First-principles data

Calculations on Be$_2$Cd$_2$SeS$_3$ in Pm, monoclinic with DFT-HSE06 yield a theoretical direct band gap of 3.039 eV.

Calculations on MgNa$_2$SiSe$_4$ in I$\bar{4}$2m, tetragonal with DFT-HSE06 yield a theoretical direct band gap of 2.866 eV.

Calculations on Pb$_2$SnBr$_6$ in R$\bar{3}$m, rhombohedral (at 3 GPa) with RS-DDH yield a theoretical direct band gap of 3.045 eV.

Calculations on Ba$_2$PdH$_4$ in I4/mmm, tetragonal with r2SCAN0+SOC yield a theoretical direct band gap of 3.228 eV.

With DFT-r2SCAN, we obtain for Cd$_4$MgS$_4$Te in I$\bar{4}$m2, tetragonal a theoretical direct band gap of 1.185 eV.

Calculations on MgCdHg$_2$Se$_4$ in I$\bar{4}$2m, tetragonal with PBEsol+D3(BJ) yield a theoretical direct band gap of 0.153 eV.

Calculations on ScInO2 in P63/mmc with SCAN yield a theoretical direct band gap of 0.805 eV.

With WC, we obtain for Al4AsSb3 in P-4m2 a theoretical direct band gap of 0.808 eV.

With DFT-HSE06, we obtain for In$_2$Ga$_3$P$_2$As$_3$ in Imm2, orthorhombic (-1% biaxial strain in the (001) plane) a theoretical direct band gap of 1.139 eV, a strain energy per atom of 1.709 meV atom⁻¹ and a half-trace of the in-plane stress tensor (compression negative) of -1.157 GPa.

Calculations on RbAu$_2$PSe$_4$ in I222, orthorhombic (at 1.5 GPa) with HISS yield a theoretical direct band gap of 2.079 eV.

Calculations on ε-Bi$_2$O$_3$ with DFT (LDA) yield a theoretical direct band gap of 1.980 eV. When Bi2O3 (β, tetragonal, P-421c) is measured, the band gap is 2.58 eV.

Calculations on HfTi$_2$S$_6$ in R$\bar{3}$, rhombohedral with rVV10 yield a theoretical direct band gap of 0.672 eV.

Calculations on CsIn$_4$I$_5$ in I4/m, tetragonal with DFT-HSE06 yield a theoretical direct band gap of 2.518 eV and a hole conductivity effective mass (directional harmonic mean) of 0.651 m0.

Calculations on ZrSn$_2$S$_4$Se$_2$ in P3m1, trigonal (at 2 GPa) with rVV10 yield a theoretical direct band gap of 1.054 eV.

Calculations on NaAgF$_2$ in P6$_3$/mmc, hexagonal with DFT-r2SCAN yield a theoretical direct band gap of 2.297 eV.

Calculations on Hg$_2$Zn$_3$S$_4$Se in R3m, rhombohedral with TPSSh yield a theoretical direct band gap of 0.497 eV.

Calculations on CaWO4 in I41/a (+0.75% shear strain between [001] and [110]) with DFT-HSE06 (remark: doubtful: the cell may not be fully relaxed) yield a theoretical direct band gap of 5.705 eV.

With DFT-HSE06, we obtain for Zn$_4$Si$_3$GeN$_8$ in P1, triclinic (at 3 GPa) a theoretical direct band gap of 4.735 eV.

With DFT-r2SCAN, we obtain for LiK$_2$BiBr$_6$ in R3, rhombohedral a theoretical direct band gap of 3.803 eV.

Calculations on BaP3 in C2/m (+1% biaxial strain in the (100) plane) with DFT-HSE06 yield a theoretical direct band gap of 1.332 eV.

With MN12-SX, we obtain for ZnWN2 in P63/mmc a theoretical direct band gap of 2.369 eV.

With N12-SX, we obtain for MgZn$_3$O$_4$ in R$\bar{3}$m, rhombohedral (at 2 GPa) a theoretical direct band gap of 3.495 eV. Experiment gives MgZn3O4 (alloy, P63mc) a band gap of 3.83 eV (film, optical absorption).

With optB88-vdW, we obtain for In$_4$GaAlN$_6$ in P3m1, trigonal a theoretical direct band gap of 0.154 eV.

With DFT-PBEsol, we obtain for Rb$_2$TeBr$_4$ in I4/mmm, tetragonal a theoretical direct band gap of 1.780 eV.

With DFT-HSE06, we obtain for SrV$_2$O$_6$ in C2/m, monoclinic a theoretical direct band gap of 4.170 eV.

Calculations on LiYCl4 in C2/m with rVV10 yield a theoretical direct band gap of 3.651 eV.

With HLE17, we obtain for SiSnO$_4$ in Cmmm, orthorhombic a theoretical direct band gap of 2.569 eV.

Calculations on GaS in R3m, rhombohedral (-1.5% biaxial strain in the (0001) plane) with r2SCAN0 yield a theoretical direct band gap of 4.144 eV. Measurements on unstrained GaS (hexagonal layered, P63/mmc) find a smallest direct gap of 3.1 eV.

With HSE06+D3, we obtain for Au$_2$N$_2$C$_2$SO in Pm, monoclinic (+3% biaxial strain in the (001) plane) a theoretical direct band gap of 3.418 eV.

With DD-RSH-CAM, we obtain for CsRbAg2Se2 in P4mm (on the lattice of CsRbNa2Se2) a theoretical direct band gap of 2.090 eV.

With DD-RSH-CAM, we obtain for KBa$_2$TaO$_5$ in Immm, orthorhombic a theoretical direct band gap of 6.181 eV.

With DFT-HSE06, we obtain for Mg$_5$SeTe$_4$ in I$\bar{4}$m2, tetragonal (-3% biaxial strain in the (001) plane, other dimensions held) a theoretical direct band gap of 3.205 eV.